First-principles data

At the r²SCAN level, HgZn2Si3As6 (I212121) shows an E_form of -0.2 eV per atom.
At the r²SCAN level, V6CN (C2) shows an E_form of -0.6 eV per atom.
At the r²SCAN level, intermetallic CeNi5 (P6/mmm) shows an E_form of -0.3 eV per atom. When it is measured, the formation enthalpy is -168 kJ/mol (by direct synthesis calorimetry).
At the r²SCAN level, CoAl3O6 (Pc) shows a shear elastic modulus of 165 GPa and a Young's modulus of elasticity of 409 GPa.